* monoclinic Ag<sub>2</sub>HgSiTe<sub>3</sub>Se (Cm): HSE06 with spin-orbit coupling where it matters, at 300 K HSE06 hole DOS mass 0.35 m₀
* tetragonal BaMg<sub>6</sub>Ga<sub>2</sub>(001) slab (P4/mmm): r2SCAN meta-GGA (remark: on (001), next to Ba and Ga) energy barrier for H<sub>2</sub> dissociation from the molecularly adsorbed state (r²SCAN) 0.33 eV, activation barrier E<sub>a</sub> for dissociative adsorption of H<sub>2</sub>(g) calculated with the r2SCAN functional 0.263 eV, adsorption energy ΔE<sub>ads</sub> of H<sub>2</sub> dissociated into neighboring fragments, calculated with r2SCAN -0.13 eV, r²SCAN transition state energy for dissociative chemisorption of H<sub>2</sub> 0.26 eV
* Ru3IrO8 (Immm): r2SCAN meta-GGA energy cost of O<sub>2</sub> loss 2.93 eV per molecule, mass loss as O<sub>2</sub> in the first decomposition step 5.1 %
* rock-salt YS (Fm-3m), (100) surface: r2SCAN meta-GGA surface formation energy 0.65 J m-2
* zircon-type YAsO<sub>4</sub> (I4<sub>1</sub>/amd): r2SCAN meta-GGA mass per unit volume 4.81 g/cm^3, atomisation energy per atom 5.68 eV/atom [lab value: density = 4.866 g/cm³ (chernovite, single crystal, calculated from X-ray cell)]
* tetragonal Sr<sub>2</sub>BeSi<sub>2</sub>O<sub>7</sub> (P-42<sub>1</sub>m): HSE06 hybrid DFT calculated smallest direct gap 7.00 eV
* orthorhombic CuTaS<sub>3</sub> (Pnma): HSE06 hybrid DFT calculated bandgap energy 1.12 eV [lab value: band gap = 1.24 eV (photoluminescence)]
* cubic Zn<sub>4</sub>Se<sub>3</sub>S (P-43m): r2SCAN+rVV10 elongation of the Wulff shape 1, flatness of the equilibrium crystal shape 1, area fraction of the dominant facet family in the Wulff shape 98.6 %, area-averaged γ of the equilibrium crystal shape (ECS) 0.58 J m-2, E<sub>f</sub> of a 5 nm nanoparticle -0.752 eV/atom, Wulff shape sphericity Ψ 0.91
* tetragonal Tl<sub>2</sub>Ag<sub>2</sub>TiS<sub>4</sub> (I-42m): HSE06 with spin-orbit coupling difference between the direct and fundamental band gaps (HSE06+SOC) 0.27 eV, HSE06 band gap reduction due to spin-orbit coupling 0.17 eV
* Au1 Cd24 Hg7 Te32(001) surface (P4̄2m): r2SCAN+rVV10 surface formation energy 0.46 J m-2
* monoclinic Pt<sub>11</sub>AlGe<sub>24</sub> (P2/m): r2SCAN meta-GGA mass per unit volume 10.16 g/cm^3, energy above the convex hull of competing phases 64 meV atom⁻¹, atomisation energy per atom 4.70 eV/atom, density of states at the Fermi level 0.30 per eV per atom
* orthorhombic Mg<sub>3</sub>Pd<sub>3</sub>Zn<sub>2</sub> (Immm): r2SCAN+rVV10 mass per unit volume 7.16 g/cm^3, energy above the convex hull of competing phases 23 meV atom⁻¹, atomisation energy per atom 3.32 eV/atom, density of states at the Fermi level 0.24 per eV per atom
* tetragonal LaScGe (I4/mmm): DFT (PBEsol) elastic shear modulus 24 GPa, Young modulus 64 GPa
* monoclinic Sb<sub>4</sub>Te<sub>3</sub>Se<sub>3</sub> (Cm): r2SCAN+D4 elastic shear modulus 19 GPa, Young modulus 46 GPa
* hexagonal Y<sub>2</sub>CSe (P6<sub>3</sub>/mmc): r2SCAN+rVV10 mass per unit volume 5.54 g/cm^3, energy above the convex hull of competing phases 13 meV atom⁻¹, atomisation energy per atom 6.20 eV/atom
* orthorhombic Rb<sub>3</sub>NbSe<sub>4</sub> (Pnma): r2SCAN+rVV10 mass per unit volume 3.97 g/cm^3, energy above the convex hull of competing phases -108 meV atom⁻¹, atomisation energy per atom 3.85 eV/atom
* calciotantite (CaTa<sub>4</sub>O<sub>11</sub>), F interstitial: r2SCAN, against HSE06's band edges acceptor level above the VBM 1.82 eV, depth of the defect's deepest level from the nearer band edge 1.82 eV
* monoclinic Cd<sub>2</sub>ZnTe<sub>3</sub> (Cc): r2SCAN meta-GGA volume 32.8 A^3/atom
* orthorhombic KCdI<sub>3</sub> (Pnma): HSE06 hybrid DFT calculated smallest direct gap 3.31 eV, mass per unit volume 4.55 g/cm^3, energy above the convex hull of competing phases 31 meV atom⁻¹
* rhombohedral Bi<sub>2</sub>Sb<sub>2</sub>Te<sub>3</sub>Se<sub>3</sub> (R3m): r2SCAN+rVV10 mass per unit volume 6.83 g/cm^3, energy above the convex hull of competing phases 3 meV atom⁻¹, atomisation energy per atom 2.90 eV/atom
* Ge4SeS3 (P-1), P on S's site: the study of a defect in HSE06 (with r2SCAN+rVV10's lattice and size correction) acceptor transition level of the defect above the valence band maximum (HSE06) 0.17 eV, deepest defect level from the nearest band edge (HSE06) 0.17 eV
* double perovskite La<sub>2</sub>FeCrO<sub>6</sub> (P2<sub>1</sub>/c): HSE06 hybrid DFT largest atomic magnetic moment 4.02 μ_B, volume magnetization μ<sub>0M</sub> 0.20 T, energetic preference for ferromagnetism over the lowest-lying alternative ordering -16 meV per magnetic atom
* orthorhombic AcPt<sub>2</sub>In (Pnma): r2SCAN meta-GGA volume 23.8 A^3/atom
* orthorhombic MgCuAs (Pnma): r2SCAN+rVV10 compression modulus 90 GPa
* La2Ni3Ir (R-3m), (11-23) surface, no spin: r2SCAN meta-GGA surface formation energy 1.23 J m-2
* rhombohedral HfZr<sub>7</sub>O<sub>8</sub>Se<sub>8</sub> (R3): r2SCANh calculated band gap with SOC 2.85 eV, mass per unit volume 6.61 g/cm^3, energy above the convex hull of competing phases 46 meV atom⁻¹
* Heusler ThAu<sub>2</sub>In: r2SCAN+rVV10 volume 22.4 A^3/atom [lab value: volume = 22.09 Å³/atom (diffraction)]
* tetragonal TbPdSb<sub>2</sub> (P4/nmm): r2SCAN meta-GGA mass per unit volume 8.99 g/cm^3, energy above the convex hull of competing phases 65 meV atom⁻¹, density of states at the Fermi level 0.55 per eV per atom
* tetragonal CuZnGaS<sub>3</sub>(110) slab (I-42d): r2SCAN meta-GGA surface formation energy 0.55 J m-2
* SrCa2O3 (P-3m1): r2SCAN meta-GGA mass per unit volume 4.02 g/cm^3, energy above the convex hull of competing phases 25 meV atom⁻¹, atomisation energy per atom 5.53 eV/atom
* double perovskite Ba<sub>2</sub>DySbO<sub>6</sub>: r2SCAN meta-GGA (remark: 4f moments left out) magnetic moment 0.00 μB per atom
* Hf2V2C3 (C2/m), (001) surface: r2SCAN meta-GGA surface formation energy 2.45 J m-2